DFT results

Mg2Co6C (No. 225); DFT (r2SCAN); shear modulus 39 GPa; Young's modulus 106 GPa
SrCuN (No. 131); derived from VASP (r2SCAN) and from the RPA on formation and cohesion (on r2SCAN's orbitals); excess of the RPA's formation energy over the functional's 0.05 eV per atom
B20 CoSi; DFT (r2SCAN); volume 11 Å³ per atom
Li3Nb6O11 (P-3m1); DFT (r2SCAN); volume 12 Å³ per atom
ferberite (FeWO4) (P2/c), start: r²SCAN; DFT (r2SCAN); band gap of the r2SCAN run from which G0W0 starts 0.53 eV
GeBN2Cl (Pca21); r2SCAN+rVV10; net magnetic moment 0.0 μB per atom
MgPNS2 (No. 33); r2SCAN+rVV10; calculated least direct gap 3.49 eV
Ti2SiO6 (No. 82); r2SCAN+rVV10; net magnetic moment 0.0 μB per atom
Ta4N (No. 139); DFT (r2SCAN); density 15.92 g/cm³; energy above competing phases 49 meV/atom; cohesive energy 7.90 eV/atom; states at Fermi level 0.37 per eV per atom
LaTiVN4 (No. 14); DFT (r2SCAN); calculated band gap 2.0 eV
LaMg3N3 (No. 194); DFT (r2SCAN); net magnetic moment 0.0 μB per atom
K3Na(SeS)(CO3) (No. 1); DFT (r2SCAN); calculated band gap 2.1 eV
Ta5Ni4Se2 (No. 139); r2SCAN+rVV10; formation energy -0.4 eV per atom
MnMoO4 (No. 9); r2SCAN+U; net magnetic moment 0.0 μB per atom
Ni2SeS (No. 51); r2SCAN+rVV10; formation energy -0.4 eV per atom
V2MoO5 (No. 15); r2SCAN+U; largest atomic moment 1.43 μB; magnetisation 0.00 T; lead of parallel spins over the best other order -2 meV per magnetic atom
Ba2LaTaO6 (Fm-3m); DFT (r2SCAN); density 6.97 g/cm³; energy above competing phases 24 meV/atom; cohesive energy 6.65 eV/atom
Mg3MoN4 (No. 5); a fit to the RPA's screening (on r2SCAN's bands); inverse range of the screening 1.41 Å⁻¹
InCrO4 (Cmcm), u: 9.0, double counting: following, bands: r2scan, kelvin: 600; r2SCAN+DMFT at 600 K with U = 9 eV, paramagnetic; paramagnet's gap by DMFT 0.0 eV; paramagnet's largest lasting local moment along one axis by DMFT 0.96 μB; largest instantaneous local moment along one axis by DMFT 1.77 μB
CuCd4O5 (No. 12); r2SCAN+U; net magnetic moment 0.0 μB per atom
HgZnTe2 (No. 115); DFT (r2SCAN); net magnetic moment 0.0 μB per atom
CmPS3 (P21/m); r2SCAN+rVV10; formation energy -1.3 eV per atom
YAu3O6 (No. 12); DFT (r2SCAN); net magnetic moment 0.0 μB per atom
BaAg2MnO6 (P-1); r2SCAN+U; density 5.74 g/cm³; energy above competing phases 38 meV/atom
Au2CmBr5 (P-1); r2SCAN+rVV10; calculated band gap 1.4 eV
Mn4N3 (R-3m); DFT (r2SCAN); volume 10 Å³ per atom
Gd2SnO4 (No. 71); r2SCAN+rVV10; net magnetic moment 0.0 μB per atom
phase II Na2SO4; the RPA on the volume (on PBEsol's orbitals); volume by the RPA 12.38 Å³ per atom [expt.: Na2SO4 (Cmcm): volume = 12.57 Å³/atom (diffraction)]
CoPd5Si2 (P-1), (111) surface; DFT (r2SCAN); work function 4.6 eV
Co2MnSi (No. 63); DFT (r2SCAN); bulk modulus 230 GPa
CoPdGe (No. 62); DFT (PBEsol); bulk modulus 190 GPa
Ba2AsI (No. 166), light: lamp, lifetime: 1, gap: HSE06, bands: semilocal; AMSET (on r2SCAN's bands); mobility of electrons in the cell 19.2 cm²/(V s); mobility of holes in the cell 1.3 cm²/(V s)